Computed values

Q: What does r2SCAN give for Al3GaO4 (P1)?
A: The unit-cell parameter a is 5.004 angstrom, the b is 5.006 angstrom, the cell parameter along the c axis is 5.650 angstrom, the crystallographic density D_x is 3.013 g/cm^3, the avg. NN distance r_NN is 1.805 angstrom and the shortest Ga–neighbor distance in the first coordination shell is 1.933 angstrom.

Q: What does PBEsol give for rhombohedral CdSe5Zn4 (R3m)?
A: The atomic volume is 23 A^3/atom.

Q: What does r2SCAN give for monoclinic CsIn2O2Rb (Cm)?
A: The directionally averaged hole effective mass (harmonic mean) is 1.089 m0.

Q: What does LDA give for tetragonal Cu3V (I4/mmm) (same cell size and shape as VNi3)?
A: The magnetization M is 0.0 Bohr magnetons per atom.

Q: What does HSE06 give for cubic Cu2IrTi (Fm-3m) (remark: doubtful: the cell is unstable against strain in DFT)?
A: The single-crystal elastic constant C11 is 94.30 GPa, the single-crystal elastic constant C12 is 253.6 GPa and the single-crystal elastic constant C44 is 108.5 GPa.

Q: What does MS-PBEl give for orthorhombic GaTe2Y (Amm2) (remark: doubtful: this method may have relaxed the cell to another structure than the given one)?
A: The atomic volume is 27 A^3/atom.

Task: estimate the PBEsol result for trigonal CMo2 (P-3m1).
Answer: DOS within ~0.2 eV of E_F 0.472 states/eV per atom and average v_F 6.393 10⁵ m/s

Q: What does PET-OMat-S (machine-learned potential) give for HfV2N (P4/nmm) (on the lattice of HfTa2N) (remark: without LO-TO splitting)?
A: The ω_max(Γ) is 416 1/cm.

Task: estimate the r2SCAN result for tetragonal CaHNa2Sb (P4/mmm).
Answer: ΔH_f -0.7 eV atom⁻¹

Task: estimate the r2SCAN result for CsKZnSiTe4 (I222).
Answer: effective mass of electrons 0.40 m0

Task: estimate the PBEsol result for tetragonal CaCdTe2 (P4/mmm).
Answer: single-crystal elastic constant C13 24.79 GPa, single-crystal elastic constant C33 87.46 GPa, single-crystal elastic constant C44 13.46 GPa, Poisson's ratio (Voigt–Reuss–Hill average) 0.305, isotropic aggregate V_P 3.573 km/s and polycrystalline transverse sound velocity 1.893 km/s

Task: estimate the PBEsol result for tetragonal FeNiPd (I4mm).
Answer: DOS within ~0.2 eV of E_F 0.769 states/eV per atom, average v_F 3.970 10⁵ m/s, spin polarization P close to the Fermi level -55.88 %, Voigt–Reuss–Hill shear modulus 86.18 GPa, VRH Young's modulus 226.9 GPa and single-crystal elastic constant C11 345.7 GPa

Q: What does PBEsol give for orthorhombic Ba2BiCd6Sb (Amm2) (same cell size and shape as Ba2In6BiSb) (remark: without LO-TO splitting)?
A: The ω_max(Γ) is 126 1/cm.

Q: What does r2SCAN give for monoclinic ZrS2 (zirconium(IV) sulfide) (P21/m)?
A: The Voigt–Reuss–Hill shear modulus is 40.24 GPa, the VRH Young's modulus is 103.6 GPa, the Poisson's ratio (Voigt–Reuss–Hill average) is 0.287, the isotropic aggregate V_P is 5.674 km/s and the polycrystalline transverse sound velocity is 3.099 km/s.

Task: estimate the PBE0 result for orthorhombic HgMg3Se4 (Cmmm).
Answer: calculated electronic band gap 1.0 eV

Q: What does PBEsol give for tetragonal Ca3Ga2Sr (P4mm)?
A: The ΔH_f is -0.3 eV atom⁻¹.

Task: estimate the HSE06 result for monoclinic ClN3Pb (P21/m) (ε_[001] = +1.6%, uniaxial).
Answer: calculated minimum direct energy gap 3.849 eV

Task: estimate the optB88-vdW result for orthorhombic CaGe3Mg (Pmn21) (remark: doubtful: it includes the strain energy of another functional's geometry).
Answer: ΔH_f -0.3 eV atom⁻¹

Task: estimate the HSE06 result for rhombohedral GeLiP (R3m) (remark: doubtful).
Answer: directionally averaged hole effective mass (harmonic mean) 0.279 m0

Q: What does Tersoff (force field) give for Si3Ge7 (R3m) (-2% biaxial strain in the (0001) plane)?
A: The elastic strain energy is 10.93 meV per atom and the avg. in-plane stress (+ = tension) is -4.126 GPa.

Task: estimate the r2SCANh result for alpha-La2O9W2.
Answer: calculated electronic band gap 4.3 eV

Task: estimate the r2SCAN result for orthorhombic NiPt3 (Pmmm).
Answer: DOS within ~0.2 eV of E_F 1.132 states/eV per atom, average v_F 3.463 10⁵ m/s, spin polarization P close to the Fermi level -44.44 % and largest on-site spin moment 1.012 μB

Q: What does PBEsol give for cubic AlCdIrTi (F-43m)?
A: The single-crystal elastic constant C44 is 81.73 GPa and the Poisson's ratio (Voigt–Reuss–Hill average) is 0.412.

Task: estimate the r2SCAN result for CoAu2CuSn2 (Immm) (+1.5% uniaxial strain along [100]) (remark: not the ground state; doubtful).
Answer: atomic volume 18 A^3/atom

Task: estimate the LDA result for Nb5Mo (Cmmm) (-3.6% uniaxial strain along [010]) (remark: doubtful).
Answer: elastic strain energy 4.362 meV per atom

Task: estimate the PET-OMat-S (machine-learned potential) result for vacancy-ordered double perovskite cesium hafnium bromide (Fm-3m).
Answer: lowest optical phonon frequency at Γ (imaginary shown as negative) 19.78 1/cm

Task: estimate the r2SCAN result for tetragonal CrSb2 (chromium diantimonide) (I4/mcm).
Answer: unit-cell parameter a 6.651 angstrom, cell parameter along the c axis 5.972 angstrom, crystallographic density D_x 7.431 g/cm^3, avg. NN distance r_NN 2.919 angstrom and mean interatomic distance between chromium and its 10 nearest neighbouring atoms 2.932 angstrom
When CrSb2 (loellingite, Pnnm) is measured, the density is 7.25 g/cm³ (80 K).

Task: estimate the PET-OMat-S (machine-learned potential) result for cubic CSnTi3 (Pm-3m) (remark: without LO-TO splitting).
Answer: ω_max(Γ) 614 1/cm

Task: estimate the HSE06 result for tetragonal CuZn3 (I4/mmm) (same cell size and shape as Au3Cu).
Answer: DOS within ~0.2 eV of E_F 0.298 states/eV per atom and average v_F 12.39 10⁵ m/s

Task: estimate the optB88-vdW result for tetragonal CoFe2Ni2Pt (P4mm) (-0.8% equibiaxial strain in (110)).
Answer: magnetization M 1.4 Bohr magnetons per atom

Task: estimate the PET-MAD-S 1.6+D3(BJ) (machine-learned potential) result for orthorhombic Sb2S3 (antimony sulfide) (Pmn21).
Answer: atomic volume 29 A^3/atom
Measurements on Sb2S3 (Pnma) find a volume of 24.25 Å³/atom (173 K, diffraction).

Q: What does r2SCAN give for wurtzite boron phosphide (P63mc) (ε_[0001] = -3.6%, uniaxial)?
A: The static k value is 9.
Experimentally, unstrained BP (cubic, F-43m) has a static permittivity of 11 (298 K).